First-principles data

DFT (r2SCAN) predicts that the (11-20) surface of TiIr2RhAl4 (R-3m) (8.5 Å film) (remark: not the ground state) has an E_vac − E_F of 4.61 eV.
hybrid DFT (HSE06) predicts that neutral Zn on the Al site in hexagonal intermetallic Ag₃Zn₃Al (P6₃/m) (vs. pure elements, 28 atoms/cell) (remark: doubtful: it includes the strain energy of another functional's geometry) has an E_form of -0.02 eV.
r2SCAN+D3(BJ) gives 1T''-VTe2 (C2/m) a mean atomic volume of 24.3 Å³/atom.
hybrid DFT (HSE06) gives the (0 1 0) face of orthorhombic In₂AlSb₃ (indium aluminum antimonide) (Imm2) (13.5 Å slab) an electron affinity (EA) of 3.66 eV.
DFT (PBEsol) gives a (101)-oriented slab of intermetallic FePt₄Pd (around 11 Å in thickness) a magnetization M of 0.63 μB per atom.
MACE-MPA-0 (machine-learned potential) predicts that a S atom occupying an As lattice site in tetragonal Al₃CuAs₂Se₂ (P4̄m2) (1 in every 8 substituted) has a ΔE_sub of -0.30 eV.
Measurements on Ba2PdO2F2 (I4/mmm) find a = 4.14, c = 14.046 Å (diffraction). DFT (r2SCAN) predicts that Ba2PdO2F2 (I4/mmm) has a cell parameter a of 4.158 Å and a c of 14.02 Å.
PET-MAD-S 1.6 (machine-learned potential) predicts that tetragonal InAu₂Sb (indium gold antimonide) (P4/mmm) (remark: without LO-TO splitting) has a highest-frequency Γ mode without LO–TO splitting of 124 cm⁻¹.